Simulation summary

1. GdTcB4 in Cmmm: r²SCAN enthalpy of formation -0.65 eV per atom
2. ordered LiBa0.5Sr0.5N in P-4m2: r²SCAN mass per unit volume 3.84 g/cm³, energy of cohesion 3.31 eV per atom
3. PdUO$_4$ in P2$_1$/c, NSP calculation: r²SCAN B$_0$ 110 GPa
4. Al$_2$Se$_3$ in Imm2: r²SCAN+rVV10 average volume per atom 24.8 Å³ per atom [expt.: Al2Se3 (Cc): volume = 24.63 Å³/atom (diffraction)]
5. VO(PO$_4$) in P4/nmm: r²SCAN+U enthalpy of formation -2.38 eV per atom [expt.: VO(PO4) (phase not stated): formation enthalpy = -1658.5 kJ/mol (298 K)]
6. TaAsF$_8$ in P1: r²SCAN+D4 net magnetization 0.00 Bohr magnetons per atom
7. MnI$_2$ in P4$_2$/nmc, transition: Néel: r²SCAN linear response, Monte Carlo T_N (linear response) 101 K [expt.: MnI2 (CdI2 type, P-3m1): Néel temperature = 3.4 K (helimagnetic order)]
8. Cs$_2$Ag$_2$ZrTe$_4$ in C222: r²SCAN+rVV10 enthalpy of formation -0.94 eV per atom
9. NaNbO$_3$ in I-42d: r²SCAN mass per unit volume 3.84 g/cm³, energy of cohesion 5.83 eV per atom [expt.: NaNbO3 (lueshite, Pbcm): density = 4.575 g/cm³ (X-ray density)]
10. Cs$_4$CoO$_4$ in I-4: GGA-PBE enthalpy of formation -1.17 eV per atom
11. TlSe-type InGaTe$_2$: r²SCAN+rVV10 relative mass loss Δm/m$_0$ for the first Te removal step 29.0 %
12. Gd$_6$MgZnAl$_2$ in Cmm2: GGA-PBE largest local moment 7.47 μ_B, J$_s$ 2.04 T, abs(P(E$_F$)) 6 %, energy of the lowest non-ferromagnetic order relative to the ferromagnetic state 19 meV per magnetic atom
13. FeCoNi2Al4 in P4/mmm: r²SCAN average volume per atom 11.8 Å³ per atom
14. Ba$_2$LaMg$_3$ in P6$_3$/mmc: r²SCAN mass per unit volume 3.57 g/cm³, energy of cohesion 2.19 eV per atom, density of states at the Fermi level 1.00 per eV per atom
15. FeO2 in P42/mnm, no spin: r²SCAN average volume per atom 8.5 Å³ per atom [expt.: FeO2 (P1): volume = 14.21 Å³/atom (diffraction)]
16. NaAs$_2$F$_7$ in Imm2, gap: HSE06, wavelength: 589, thickness: 500: an independent-particle absorption spectrum (r²SCAN+rVV10, shifted to HSE06's gap) ν$_d$ 45.7
17. RbCuO in I4/mmm: HSE calculated minimum direct energy gap 2.75 eV
18. SrCaGe in Pnma: HSE calculated band gap 0.86 eV
19. GdLuAl6 in Fm-3m: r²SCAN mass per unit volume 5.50 g/cm³, formation energy ΔE$_{cp}$ relative to the most competing phases 22 meV per atom, energy of cohesion 4.17 eV per atom, density of states at the Fermi level 0.27 per eV per atom
20. Ca$_3$Bi$_6$Te$_2$Cl$_8$ in P-3m1, NSP calculation: r²SCAN+rVV10 enthalpy of formation -1.49 eV per atom
21. Na$_2$MnCl$_6$ in R-3: r²SCAN mass per unit volume 2.46 g/cm³, energy of cohesion 3.03 eV per atom
22. YRhTe in F-43m, compare: mixture: BEEF-vdW E$_f$ (BEEF-vdW) -1.082 eV per atom, σ(ΔE$_f$) over the BEEF-vdW ensemble 0.164 eV per atom, ensemble spread of the energy of decomposition into competing phases 73 meV per atom, ensemble probability of stability against decomposition into its competing phases 66 %
23. KCuMn$_2$O$_6$ in C2/m, gap: HSE06, wavelength: 589, thickness: 500: an independent-particle absorption spectrum (r²SCAN+U, shifted to HSE06's gap) ν$_d$ 7.2
24. KHAs$_2$O$_6$ in C2: HSE calculated band gap 5.30 eV